1. L10 NiPd, superlattice, 1/1 stacking: DFT (PBEsol) volume per atom 13 Å^3/atom
2. Fe2NiPt [Pmmm]: DFT (PBEsol) volume per atom 12 Å^3/atom
3. Ag1 Co3 [No. 194]: DFT (PBE) volume per atom 13 Å^3/atom
4. Mn2CoNiSi2 [P-6m2], 1 + 1 superlattice: DFT (PBEsol) volume per atom 11 Å^3/atom
5. Ag2 Mo4 Ni1 Pt1 [No. 25], superlattice, 1/1 stacking: MACE-MPA-0 (machine-learned potential) volume per atom 15 Å^3/atom
6. wurtzite mercury sulfide [No. 186]: DFT (PBE) volume per atom 27 Å^3/atom [measured: HgS (F-43m): volume = 25.05 Å³/atom (diffraction)]
7. MgZnO2 [P3m1]: SevenNet-0 (machine-learned potential) volume per atom 12 Å^3/atom
8. Al3 As2 Ga3 P2 Sb2 [No. 6], superlattice, 1/1 stacking: PET-OMAD-S (machine-learned potential) volume per atom 24 Å^3/atom
9. AgCuIn2Se2S2 [P-4], 2 + 2 superlattice: AM05 volume per atom 25 Å^3/atom
10. Ga1 In3 S2 Se1 Te1 [No. 156], superlattice, 3/3 stacking: PET-OMat-S+D3(BJ) (machine-learned potential) volume per atom 28 Å^3/atom
11. Hf1 O8 Si2 Ti1 [No. 65], superlattice, 2/2 stacking: AM05 volume per atom 10 Å^3/atom
12. Al1 Ga1 P2 [No. 156], superlattice, 1/1 stacking: GFN1-xTB (tight binding) volume per atom 22 Å^3/atom
13. STO [No. 99]: DFT (PBEsol) volume per atom 12 Å^3/atom [measured: SrTiO3 (Pm-3m): volume = 11.91 Å³/atom (diffraction)]
14. diamond cubic silicon: GFN1-xTB (tight binding) volume per atom 22 Å^3/atom [measured: volume = 20.02 Å³/atom (300 K, diffraction)]
15. Al2 Ga1 In1 N4 [No. 6], superlattice, 1/1 stacking: DFT (PBEsol) volume per atom 12 Å^3/atom
16. wurtzite aluminum phosphide: MACE-MPA-0 (machine-learned potential) volume per atom 21 Å^3/atom
17. Cu1 O3 Ta1 [No. 167]: r2SCAN meta-GGA volume per atom 11 Å^3/atom
18. Mo1 Si4 Ti2 W1 [No. 25]: DFT (PBEsol) volume per atom 14 Å^3/atom
19. HfZr3C2N2 [Cmmm], 1 + 1 superlattice: MACE-MPA-0 (machine-learned potential) volume per atom 12 Å^3/atom
20. GeS2 [Ibam]: DFT-LDA volume per atom 24 Å^3/atom [measured: GeS2 (I-42d): volume = 22.88 Å³/atom (diffraction)]
21. yttrium orthoaluminate [No. 167]: DFT (PBEsol) volume per atom 10 Å^3/atom [measured: YAlO3 (P63/mmc): volume = 12.34 Å³/atom (diffraction)]
22. Ge1 Hf2 O8 Si1 [No. 82]: SevenNet-l3i5 (machine-learned potential) volume per atom 10 Å^3/atom
23. NbMoS4 [P-6m2]: DFT-LDA volume per atom 18 Å^3/atom
24. Ag1 Au1 Ni2 Pd2 Sn2 [No. 156], superlattice, 1/1 stacking: DFT-LDA volume per atom 17 Å^3/atom